DFT results

PBE0 predicts that Sc2TaBiO8 in #82 (keeping the Sc2TaNbO8 lattice) has a calculated band gap of 3.91 eV.
DFT-LDA gives wurtzite GaAs in #186 (uniaxially strained by -1.5% along [11-20]) an a of 3.968 Å, a unit-cell parameter c of 6.557 Å, a ρ of 5.426 g/cm^3, an average nearest-neighbour interatomic distance of 2.424 Å, a shortest As–neighbor distance in the first coordination shell of 2.424 Å and a d_max from As to its first coordination shell of 2.445 Å. Measurements on unstrained GaAs (F-43m) find a density of 5.3161 g/cm³ (298 K, given as specific gravity). Measurements on unstrained GaAs (P63mc) find a = 3.989, c = 6.564 Å (powder).
r²SCAN gives In3PAs2 in #44 a calculated band gap of 0.37 eV. Measurements on In3PAs2 (alloy, F-43m) find a band gap of 0.7 eV (0 K, transmission edge and photoluminescence).
PET-OMat-S (machine-learned potential) predicts that ordered In0.25Ga0.25Al0.5Sb in #8 has a Debye characteristic temperature from elastic data of 236.9 K.
MACE-MPA-0 (machine-learned potential) gives GaB2AsSb2 in #156 (remark: doubtful: it relaxed to a cell whose proportions differ from the given one's by over 8%) a G_Hill of 25.63 GPa, a Young's modulus (Voigt–Reuss–Hill average) of 69.34 GPa, an elastic tensor component C11 of 108.5 GPa, an elastic tensor component C12 of 48.34 GPa, an elastic tensor component C13 of 69.87 GPa and an elastic tensor component C33 of 125.2 GPa.
LAK predicts that Au4VO4 in #121 has a density of electronic states g(E) within roughly 0.2 eV on either side of the Fermi level of 0.299 states/eV per atom.
EAM (force field) gives Fe5Co3Ni2 in #65 a cell volume per atom of 11.4 A^3/atom.
GGA-PBEsol gives Fe2Co5Ni in #123 (uniaxially strained by +2% along [001]) an average strain perpendicular to the loading direction of -0.634 %.
r²SCAN gives Fe2PtPd in #139 a calculated band gap of 0.00 eV.
GGA-PBE gives LaMnFe in #74 a heat of formation of 0.17 eV/atom.
r²SCAN gives high tridymite (SiO2) (uniaxially strained by -2.4% along [11-20]) a cell volume per atom of 16.8 A^3/atom. As measured, unstrained SiO2 (P63/mmc) has a volume of 15.23 Å³/atom (diffraction).
GGA-PBE predicts that KLaCr2O6 in #123 (at a pressure of 2 GPa) has a density of electronic states g(E) within roughly 0.2 eV on either side of the Fermi level of 0.488 states/eV per atom, a spin polarization around the Fermi energy of 99.89 % and a largest atomic spin magnetic moment of 1.558 Bohr magnetons.
MACE-MPA-0 (machine-learned potential) gives MoRe6Co in #187 (remark: without LO-TO splitting) a maximum zone-center phonon frequency (no LO-TO splitting) of 180 cm-1.
SevenNet-l3i5 (machine-learned potential) predicts that InGaZnO4 in #160 ((0001) in-plane biaxial strain of +2.4%, no out-of-plane cell relaxation) (remark: without LO-TO splitting) has a maximum zone-center phonon frequency (no LO-TO splitting) of 568 cm-1.
GGA-PBE gives LiYHfZrO6 in #82 an electron effective mass m* of 1.24 m₀.
HSE gives LuAl3N4 in #156 a calculated direct gap Eg,dir of 4.186 eV.
GGA-PBE gives Cs3Sb in #194 a cell volume per atom of 55.8 A^3/atom.
GGA-PBE predicts that Ta3NbO10 in Pm has a cell volume per atom of 14.1 A^3/atom.
GGA-PBEsol gives LuTaO4 in #119 a directional harmonic mean hole mass ⟨1/mh*⟩⁻¹ of 2.829 m₀, a G_Hill of 44.99 GPa, a Young's modulus (Voigt–Reuss–Hill average) of 124.6 GPa, an elastic tensor component C11 of 378.6 GPa and an elastic tensor component C12 of 98.34 GPa.
PBE+U predicts that Ba2MnGe2O7 in P-421m has a largest atomic spin magnetic moment of 4.580 Bohr magnetons.
GGA-PBE gives VCu4In in P63mc an a of 4.949 Å and a unit-cell parameter c of 8.018 Å.
DFT-LDA gives AlIn5N6 in #187 a cell volume per atom of 15.0 A^3/atom.
GGA-PBEsol gives Hf4Nb in #164 a density of electronic states g(E) within roughly 0.2 eV on either side of the Fermi level of 0.891 states/eV per atom.
GGA-PBEsol gives IrCu in #187 a ρ of 16.27 g/cm^3, an average nearest-neighbour interatomic distance of 2.632 Å, an a of 2.653 Å, a unit-cell parameter c of 4.282 Å and a ⟨d⟩ from the Ir site to its 12 NNs of 2.643 Å.